DFT results

| Compound | Symmetry | Case | expt. | Theory | Remark | Result |
|---|---|---|---|---|---|---|
| orthorhombic Co1 H6 V2 Y1 | Amm2, orthorhombic | - | - | MACE-MPA-0 (machine-learned potential) | - | cell volume per atom 8.1 Å³ per atom |
| trigonal Mo4 S1 Se5 Te2 | P3m1, trigonal | ε_biax = +1.6% in the (0001) plane, all other strains zero | - | PBE+D3(BJ) | - | strain energy 6.325 meV atom⁻¹; mean in-plane stress (negative in compression) 3.232 GPa |
| orthorhombic Ca1 Nb2 O6 Pb1 | Amm2, orthorhombic | - | - | MACE-MPA-0 (machine-learned potential) | - | cell volume per atom 13.4 Å³ per atom |
| orthorhombic Cd1 Te2 Zn1 | Pmm2, orthorhombic | - | - | PET-MAD-S 1.6 (machine-learned potential) | - | cell volume per atom 31.7 Å³ per atom |
| tetragonal Au3 La1 | P4/mmm, tetragonal | - | - | DFT-PBE | - | average DOS within approximately ±0.2 eV of the Fermi level 0.444 states/eV per atom; mean carrier speed at the Fermi energy 6.488 10⁵ m/s; G_H 12.41 GPa; polycrystalline Young's modulus (Hill) 35.37 GPa; elastic stiffness constant C11 100.4 GPa; elastic stiffness constant C12 67.07 GPa |
| trigonal As5 Ga6 P1 | P3m1, trigonal | - | - | DFT-PBE | - | calculated smallest direct gap 0.911 eV |
| PtTe2 | P-3m1 | - | - | rev-vdW-DF2 | - | average DOS within approximately ±0.2 eV of the Fermi level 0.414 states/eV per atom |
| Si2AsP | - | sheet, -2% biaxial strain in its plane | - | DFT-PBE | - | calculated VBM–CBM gap 1.78 eV |
| alpha-Ti | P63/mmc | at 8 GPa | Ti (P63/mmc) at ambient pressure: volume 17.64 Å³/atom (diffraction) | MEAM (force field) | - | cell volume per atom 16.5 Å³ per atom |
| τ-AlMn | P4/mmm | - | AlMn (τ, P4/mmm): ordered moment 1.94 μB (for Mn) | WC | - | average DOS within approximately ±0.2 eV of the Fermi level 0.546 states/eV per atom; mean carrier speed at the Fermi energy 4.618 10⁵ m/s; spin polarization near the Fermi level -39.24 %; largest local magnetic moment (spin contribution) 2.365 μ_B |
| cubic Cd3 S4 Zn1 | P-43m, cubic | at 1.5 gigapascals | - | PET-MAD-S 1.6 (machine-learned potential) | - | cell volume per atom 23.2 Å³ per atom |
| MgCdZn8O10 | P3m1 | -1% uniaxial strain along [1-100] | - | DFT-PBEsol | - | cell volume per atom 12.2 Å³ per atom |
| monoclinic C1 Mo1 N1 Nb1 | Pm, monoclinic | - | - | r²SCAN+rVV10 | - | average DOS within approximately ±0.2 eV of the Fermi level 0.470 states/eV per atom |
| antifluorite K₂S | - | - | - | DFT-PBE | without LO-TO splitting | highest-frequency Γ mode without LO–TO splitting 156 1/cm |
| cubic PbZrO₃ | Pm-3m, cubic | - | - | BLYP | - | calculated smallest direct gap 2.540 eV |
| hexagonal Si1 Zr1 | P6₃/mmc, hexagonal | +0.8% equibiaxial strain in (0001) | - | DFT-PBEsol | - | strain energy 0.998 meV atom⁻¹; mean in-plane stress (negative in compression) 1.085 GPa |
| ZnSc2O4 | Fd-3m | - | - | DFT-PBEsol | - | hole effective mass (harmonic mean over directions) 0.926 m_e; G_H 75.98 GPa; polycrystalline Young's modulus (Hill) 197.1 GPa; elastic stiffness constant C11 240.1 GPa; elastic stiffness constant C12 122.4 GPa |
| trigonal As2 Ge2 Te5 | P-3m1, trigonal | P-3m1-type order, 43% pairs of dissimilar atoms | - | DFT-PBEsol | - | average DOS within approximately ±0.4 eV of the Fermi level 0.173 states/eV per atom |
| monoclinic Pb2 Se5 Sn8 Te5 | Cm, monoclinic | -0.8% equibiaxial strain in (001) | - | PET-MAD-S 1.6 (machine-learned potential) | - | strain energy 0.694 meV atom⁻¹; mean in-plane stress (negative in compression) -0.464 GPa |
| tetragonal Cd2 Se1 Te1 | P4/mmm, tetragonal | - | - | rev-vdW-DF2 | - | Debye temperature Θ_D from the average sound velocity 214.0 K |
| Mo1 S2 | - | nanosheet, +1.2% equibiaxial in-plane strain | - | DFT-r2SCAN | - | hole effective mass (harmonic mean over directions) 2.038 m_e; strain energy 4.250 meV atom⁻¹; average in-plane stress (tensile positive) 2.037 N/m |
| trigonal Co2 Ni1 Si6 | P-3m1, trigonal | ε_biax = -3.6% in the (0001) plane, all other strains zero | - | DFT-PBE | - | average DOS within approximately ±0.2 eV of the Fermi level 0.235 states/eV per atom; strain energy 46.38 meV atom⁻¹; mean in-plane stress (negative in compression) -17.52 GPa |
| monoclinic O4 Sc1 Ta1 | Pc, monoclinic | - | - | DFT-PBEsol | - | E_form -3.28 eV/atom |
| monoclinic Al3 Cu3 Ni2 | C2/m, monoclinic | ε_biax = +3% in the (010) plane, all other strains zero | - | DFT (LDA) | - | calculated VBM–CBM gap 0.00 eV |